CaPtF6 (R-3): calculated and measured properties

### Lattice constant c
| source | value | notes |
|---|---|---|
| DFT-r2SCAN | 14.87 Å | calculated |
| DFT-PBE | 14.72 Å | calculated |
| measured | 14.78 Å | diffraction |

### Volume
| source | value | notes |
|---|---|---|
| PET-OMAD-S (machine-learned potential) | 15.3 Å³/atom | calculated |
| r2SCAN0 | 14.92 Å³/atom | calculated |
| optB86b-vdW | 14.31 Å³/atom | calculated |
| r2SCAN+U | 14.64 Å³/atom | calculated |
| DFT-PBE | 16.32 Å³/atom | calculated |
| PW91 | 16.15 Å³/atom | calculated |
| DFT-r2SCAN | 14.64 Å³/atom | calculated |
| r2SCAN+rVV10 | 13.92 Å³/atom | calculated |
| measured | 14.64 Å³/atom | diffraction |

### Density
| source | value | notes |
|---|---|---|
| DFT-PBE | 4.41 g/cm³ | calculated |
| optB86b-vdW | 5.06 g/cm³ | calculated |
| r2SCAN+U | 4.95 g/cm³ | calculated |
| DFT-r2SCAN | 4.95 g/cm³ | calculated |
| r2SCAN+rVV10 | 5.21 g/cm³ | calculated |
| r2SCAN0 | 4.86 g/cm³ | calculated |
| measured | 4.86 g/cm³ | LiSbF6 type, powder |

### Lattice constant a
| source | value | notes |
|---|---|---|
| DFT-r2SCAN | 5.223 Å | calculated |
| measured | 5.24 Å | diffraction |